First-principles data

Q: What does DFT-LDA give for xenotime YPO4 (space group I41/amd)?
A: The average volume per atom is 11.5 Å³ per atom.
When it is measured, the volume is 11.90 Å³/atom (diffraction).

Q: What does DFT (r2SCAN) give for Na2CaCl4 (sodium calcium chloride) (space group C2/m)?
A: The average volume per atom is 25.7 Å³ per atom.

Q: What does hybrid DFT (HSE06) give for Au2AgGa2 intermetallic (space group P-3m1) (remark: doubtful: it relaxed to a cell whose proportions differ from the given one's by over 8%; without LO-TO splitting)?
A: The highest optical phonon frequency at Γ is 222 cm-1.

Q: What does MACE-MPA-0+D3(BJ) (machine-learned potential) give for BSe (space group R-3m) (remark: doubtful: it relaxed to a cell whose proportions differ from the given one's by over 8%)?
A: The average volume per atom is 18.2 Å³ per atom.

Q: What does DFT (r2SCAN) give for ZnIn3AsTe4 (space group P1) (on the lattice of ZnIn3AsSe4)?
A: The mean nearest-neighbour distance is 2.535 Å and the avg. NN distance at the Te site (3 neighbors) is 2.694 Å.

Task: estimate the DFT (r2SCAN) result for ScPd2Zn3 intermetallic (space group P4mm).
Answer: unit-cell parameter a 3.252 Å, lattice parameter c 8.718 Å, mass per unit volume 8.178 g/cm³, mean nearest-neighbour distance 2.680 Å and average bond length from Sc to its 14 closest atoms 2.972 Å

Task: estimate the WC result for Mg4Co (space group I4/m) (remark: without LO-TO splitting).
Answer: highest optical phonon frequency at Γ 311 cm-1

Task: estimate the DFT (r2SCAN) result for ordered Hf2.5Ti0.5In (space group C222).
Answer: average bond length from Hf to its 12 closest atoms 3.112 Å

Q: What does AM05 give for Au3Ag2In intermetallic (space group P-6m2)?
A: The DOS within ~0.2 eV of E_F is 0.276 states/eV per atom.

Q: What does r2SCAN+D3(BJ)-ATM give for Mg2VI6 (magnesium vanadium iodide) (space group P-31m)?
A: The ΔH_f is -1.34 eV atom⁻¹.

Task: estimate the DFT (PBEsol) result for Co2Fe3 (space group C2/m).
Answer: DOS within ~0.2 eV of E_F 0.812 states/eV per atom, spin polarization P close to the Fermi level -53.95 %, Voigt–Reuss–Hill shear modulus 104.3 GPa, Hill Young's modulus E_H 269.6 GPa, maximum atom-resolved spin moment 2.578 μ_B and Poisson's ratio (Hill) 0.293

Q: What does rMS-RPBEl give for CoPdB2 (cobalt palladium boride) (space group Amm2)?
A: The calculated electronic band gap is 0.00 eV.

Q: What does PET-MAD-S 1.6+D3(BJ) (machine-learned potential) give for CaPS2Br (space group C2/m)?
A: The average volume per atom is 25.2 Å³ per atom.

Q: What does DFT (PBEsol) give for LaAg2SnGe (lanthanum silver tin germanide) (space group I4mm)?
A: The bulk modulus B_0 is 85 GPa.

Q: What does DFT (r2SCAN) give for ScRh3B2 (space group P6/mmm)?
A: The mass per unit volume is 8.276 g/cm³, the mean nearest-neighbour distance is 2.313 Å, the unit-cell parameter a is 5.344 Å, the lattice parameter c is 3.044 Å and the avg. NN distance at the Sc site (20 neighbors) is 3.075 Å.

Task: estimate the hybrid DFT (HSE06) result for Cd2Pb2SSe3 (space group P3m1).
Answer: calculated electronic band gap 1.69 eV

Q: What does HISS give for L12 Ni3Pd (space group Pm-3m)?
A: The net magnetization is 0.73 Bohr magnetons per atom.
Measurements on Ni0.75Pd0.25 (alloy, Fm-3m) find a saturation moment per atom of 0.59 μB.

Q: What does PET-MAD-S 1.6 (machine-learned potential) give for Zr3HfCN3 (space group Amm2)?
A: The ΔH_f is -1.79 eV atom⁻¹.

Task: estimate the DFT (r2SCAN) result for Mo2Ru4AgAl (space group R-3m).
Answer: unit-cell parameter a 4.336 Å, lattice parameter c 21.31 Å, mass per unit volume 10.50 g/cm³, mean nearest-neighbour distance 2.586 Å, minimum distance from Mo to its nearest neighbors 2.599 Å and maximum first-shell bond length around molybdenum 3.095 Å

Q: What does hybrid DFT (HSE06) give for Ba2GaTaO6 (barium gallium tantalum oxide) (space group Fm-3m) (remark: doubtful)?
A: The harmonic mean of the directional hole effective masses is 1.267 m0.

Task: estimate the DFT-LDA result for ScPdSn intermetallic (space group F-43m).
Answer: elastic stiffness constant C44 33.77 GPa, Poisson's ratio (Hill) 0.357, longitudinal wave speed c_L in a polycrystal 4.717 km/s, transverse elastic wave velocity in the polycrystal 2.226 km/s and elastic-constant Debye temperature T_D 272.8 K

Task: estimate the DFT (PBEsol) result for Ni3In2Se2 (nickel indium selenide) (space group R-3m) (-1.5% biaxial strain in the (11-20) plane).
Answer: DOS within ~0.2 eV of E_F 0.523 states/eV per atom, elastic strain energy 3.468 meV/atom and mean in-plane stress (negative in compression) -2.277 GPa

Task: estimate the hybrid DFT (HSE06) result for MgCu2SiSeTe3 (space group Cm) (+2.25% biaxial strain in the (001) plane, other dimensions held) (remark: without LO-TO splitting).
Answer: highest optical phonon frequency at Γ 370 cm-1

Task: estimate the rev-vdW-DF2 result for AgIr2Cu intermetallic (space group P4/mmm).
Answer: DOS within ~0.2 eV of E_F 1.565 states/eV per atom and ⟨v_F⟩ 3.063 10⁵ m/s

Task: estimate the DFT (r2SCAN) result for chalcopyrite CdSnAs2 (space group I-42d) (+0.8% biaxial strain in the (110) plane) (remark: without LO-TO splitting).
Answer: highest optical phonon frequency at Γ 223 cm-1

Task: estimate the r2SCAN+rVV10 result for TiSTe (space group P63mc) (remark: without LO-TO splitting).
Answer: highest optical phonon frequency at Γ 353 cm-1

Task: estimate the BEEF-vdW result for LaGa6Zn intermetallic (space group P4/mmm).
Answer: ΔH_f -0.31 eV atom⁻¹

Task: estimate the DFT (r2SCAN) result for TaNbNi intermetallic (space group Ima2).
Answer: ΔH_f -0.21 eV atom⁻¹

Q: What does DFT (r2SCAN) give for orthorhombic OsB2 (space group Pmmn) (+2% biaxial strain in the (001) plane)?
A: The DOS within ~0.2 eV of E_F is 0.192 states/eV per atom, the intraband plasma frequency ω_p (isotropic average) is 4.442 eV, the mean ρ_0 × λ over crystal directions is 16.48 10⁻¹⁶ Ω m², the elastic strain energy is 14.81 meV/atom and the mean in-plane stress (negative in compression) is 12.40 GPa.

Task: estimate the DFT (PBEsol) result for MgCu2S2Se (space group I-4m2) (remark: without LO-TO splitting).
Answer: highest optical phonon frequency at Γ 346 cm-1

Q: What does DFT (PBEsol) give for Li2ScGaSe4 (space group I-4)?
A: The elastic stiffness constant C33 is 46.46 GPa, the elastic stiffness constant C44 is 14.47 GPa, the Poisson's ratio (Hill) is 0.364, the longitudinal wave speed c_L in a polycrystal is 3.598 km/s, the transverse elastic wave velocity in the polycrystal is 1.663 km/s and the elastic-constant Debye temperature T_D is 192.1 K.

Q: What does BEEF-vdW give for ordered PbS0.6Se0.4 (space group R-3m)?
A: The ΔH_f is -0.62 eV atom⁻¹.